Task: estimate the DFT (PBEsol) result for monoclinic BiYBa₂O₂Te₃ [Cm].
Answer: average volume per atom 29 Å³ per atom

Q: What does r2SCAN meta-GGA give for Pt7Ni [I4/mmm] (remark: not the ground state)?
A: The average volume per atom is 15 Å³ per atom.

Task: estimate the PET-MAD-S 1.6 (machine-learned potential) result for orthorhombic La₄GeSi₃ [Pmm2] (-1.5% biaxial strain in the (001) plane).
Answer: average volume per atom 25 Å³ per atom

Q: What does PET-MAD-S 1.6 (machine-learned potential) give for tetragonal ZrPd₈ intermetallic [I4/mmm] (at 4 GPa)?
A: The average volume per atom is 15 Å³ per atom.

Task: estimate the PET-OMAD-S (machine-learned potential) result for rhombohedral Ti₂CoNiSi₂ (titanium cobalt nickel silicide) [R3m] (+2% biaxial strain in the (0001) plane).
Answer: average volume per atom 15 Å³ per atom

Q: What does PBEsol+D3(BJ) give for CS2 [Pnma]?
A: The average volume per atom is 23 Å³ per atom.

Task: estimate the r2SCAN meta-GGA result for monoclinic sodium dichromate(VI) [C2/m].
Answer: average volume per atom 15 Å³ per atom
When Na2Cr2O7 (P-1) is measured, the volume is 14.97 Å³/atom (diffraction).

Task: estimate the r2SCAN+SOC result for Lu3C2 [P-3m1].
Answer: average volume per atom 19 Å³ per atom